Calculations on P8Se3S (Cm) with HSE06+D3(BJ) yield a calculated band gap of 0.71 eV.
Calculations on InBN2 (P-4m2, #115) with HSEsol yield a calculated band gap of 1.94 eV.
Calculations on TiCu4ZnAl2 (P4/mmm, #123) with HSE06 hybrid DFT yield a calculated band gap of 0.00 eV.
Calculations on CdSiCl6 (R-3, #148) with evGW@r2SCAN yield a calculated band gap of 5.27 eV.
With r2SCAN+D3(BJ), we obtain for In4AsP3 (Pm-3m, #221) (+1% uniaxial strain along [110]) a calculated band gap of 0.00 eV.
In experiments on ZnSe (F-43m), the band gap is 2.7 eV (p-type). With GW (G₀W₀@HSE06), we obtain for zinc-blende ZnSe (F-43m) (-1.5% uniaxial strain along [001]) a calculated band gap of 2.88 eV.
With r2SCAN0, we obtain for HfSnO4 (P-42_1m, #113) a calculated band gap of 5.61 eV.
Calculations on RuNi5Sn2 (I4/mmm, #139) with MS0 yield a calculated band gap of 0.00 eV.
In experiments on unstrained Pt3In (Cu3Au type, Pm-3m), the band gap is 0 eV (a metal, no gap). Calculations on L12 Pt3In (+3.6% uniaxial strain along [001], other dimensions held) with DFT-LDA yield a calculated band gap of 0.00 eV.
In the lab, In3AlP4 (alloy, P63mc) shows a band gap of 2.05 eV (nanostructure, 300 K, cathodoluminescence). With GW (G₀W₀@r2SCAN), we obtain for In3AlP4 (R3m, #160) a calculated band gap of 1.84 eV.
Calculations on CdPt2Si2 (C2/m, #12) with r2SCAN meta-GGA yield a calculated band gap of 0.00 eV.
Calculations on Nb4Ru (R-3m, #166) with HSE06 hybrid DFT yield a calculated band gap of 0.00 eV.